Simulation summary

DFT (r2SCAN) predicts that rhombohedral Ga₃Al₂N₃P₂ (space group R3m) has an a-axis lattice constant of 3.419 Å, a lattice constant c of 42.60 Å, a ρ_calc of 4.240 g/cc and an average nearest-neighbor distance ⟨d_NN⟩ of 2.002 Å.

optB88-vdW gives RbNaLi2Te2 (space group P4mm) a m_e* of 0.25 m0.

SG4 gives cubic Sr₃SbBr₃ (space group Pm-3m) a static dielectric constant ε_0 of 11.2.

DFT (LDA) predicts that hexagonal NaGaGe (space group P6₃/mmc) has a heat of formation of -0.14 eV atom⁻¹.

Experiment gives unstrained Ga2Se2Te (I41md) a volume of 28.26 Å³/atom (diffraction). TPSS gives tetragonal Ga₂Se₂Te (space group I4₁md) ((110) in-plane biaxial strain of -4.5%) a volume per atom of 28.0 Å³/atom.

DFT-PBEsol predicts that triclinic Mg₂Au₄SeS₇ (space group P1) has an incompressibility of 69 GPa.

hybrid DFT (HSE06) gives orthorhombic ordered BaSe₀.₂₅Te₀.₇₅ (space group Cmmm) ((001) in-plane biaxial strain of +1.6%) a calculated bandgap energy of 2.36 eV.

PBEsol+DMFT gives RuGa2 (space group Fddd) (at 4.5 GPa) a largest paramagnetic-state d-shell local moment at long times of 0.035 Bohr magnetons and a max. instantaneous d moment of 1.451 Bohr magnetons.

DD-RSH-CAM predicts that 3R-MoSSe (at 2 gigapascals) has a calculated direct band gap of 2.036 eV.

BLYP predicts that hexagonal ZrNiCdAl (space group P-6m2) has an electronic density of states near the Fermi level (within about 0.2 eV) of 0.470 states/eV per atom.

Experiment gives NbAs (I41md) a volume of 17.39 Å³/atom (diffraction). DFT-PBEsol gives tetragonal niobium monoarsenide (space group I4₁md) a volume per atom of 17.1 Å³/atom.

PET-OMat-S (machine-learned potential) gives orthorhombic YNi₃Zn₂ (space group Cmmm) a wavenumber of the lowest-lying optical phonon at the Brillouin zone centre (negative if imaginary) of 95.73 cm-1.

r²SCAN+D3(BJ) predicts that NbOCl2Br (space group C2/m) has a volume per atom of 24.1 Å³/atom.

hybrid DFT (HSE06) gives tetragonal YCuGa₅ (space group P4/mmm) a calculated bandgap energy of 0.00 eV.

DFT (r2SCAN) gives orthorhombic Zr₃Co (space group Cmcm) ([010]–[001] shear strain: +2.25%) a calculated bandgap energy of 0.00 eV.

HISS+SOC predicts that monoclinic MgZn₄S₃Te₂ (space group Cm) has a hole conductivity effective mass (directional harmonic mean) of 0.371 m0.

DFT (r2SCAN) gives Mg3BN3 (space group P63/mmc) (+1.5% biaxial strain in the (0001) plane) a wavenumber of the lowest-lying optical phonon at the Brillouin zone centre (negative if imaginary) of 52.75 cm-1.

r²SCAN+rVV10 gives trigonal TiMo₂S₄Se₂ (space group P-3m1) (remark: without LO-TO splitting) a maximum zone-center phonon frequency (no LO-TO splitting) of 424 cm-1.

vdW-DF2 gives trigonal InSiTe₃ (space group P-31m) (-2.4% uniaxial deformation along [1-100]) an E(ε) − E(0) of 3.311 meV atom⁻¹ and a tension-positive uniaxial stress of -1.268 GPa.

DFT-PBEsol gives orthorhombic CdHg₃S₂Te₂ (space group Amm2) an incompressibility of 49 GPa.

DFT (LDA) predicts that V2CP2 (space group C2/m) has a heat of formation of -0.58 eV atom⁻¹.

DFT (r2SCAN) gives tetragonal aluminum orthoniobate (space group I-4m2) ((001)-plane biaxial strain: +2%, cell clamped out of plane) an E(ε) − E(0) of 12.73 meV atom⁻¹ and a mean biaxial stress (tension positive) of 8.931 GPa.

DFT-PBEsol predicts that monoclinic CsRb₃Au₂HCl (space group Pm) has a volume per atom of 36.9 Å³/atom.

hybrid DFT (HSE06) predicts that orthorhombic InAl₃P₃As (space group Pmm2) (at 1.5 gigapascals) has a calculated bandgap energy of 2.10 eV.

SCAN0 gives tetragonal ordered Hf₀.₅Zr₀.₅O₂ (space group P-4m2) ([001]–[110] shear strain: +1.5%) a calculated direct band gap of 7.177 eV.

DFT (r2SCAN) predicts that rhombohedral Sc₃S₂ (space group R-3m) (+1.2% uniaxial deformation along [0001]) has an a-axis lattice constant of 3.580 Å, a lattice constant c of 26.61 Å, a ρ_calc of 3.356 g/cc, an average nearest-neighbor distance ⟨d_NN⟩ of 2.594 Å, a minimum distance from S to its nearest neighbors of 2.587 Å and a maximum distance from S to its first-shell neighbors of 2.604 Å.

hybrid DFT (HSE06) gives CsRb2MnO4 (space group I-4) a volume per atom of 23.5 Å³/atom.

HSE12s gives tetragonal BaMgCu (space group P4/nmm) an electronic density of states near the Fermi level (within about 0.4 eV) of 0.687 states/eV per atom.

TASK gives monoclinic Ba₂CuAgCd₂S₅ (space group Cm) ((001) in-plane biaxial strain of +1.5%) a calculated direct band gap of 1.845 eV.

vdW-DF2 gives GaAl2NP2 (space group Imm2) (remark: doubtful) a hole conductivity effective mass (directional harmonic mean) of 0.602 m0.

Experiment gives unstrained Mn3Ge (D0_22, I4/mmm) a saturation moment per atom of 0.23 μB (298 K, composition Mn3.4Ge). LDA (VWN) predicts that hexagonal Mn3Ge (space group P63/mmc) (+2.4% biaxial strain in the (0001) plane, other dimensions held) has a total magnetic moment per atom of 2.26 Bohr magnetons per atom.

rVV10 predicts that tetragonal YSbOS₂ (space group P4/nmm) (at the lattice parameters of BiSbOS₂) (remark: without LO-TO splitting) has a maximum zone-center phonon frequency (no LO-TO splitting) of 500 cm-1.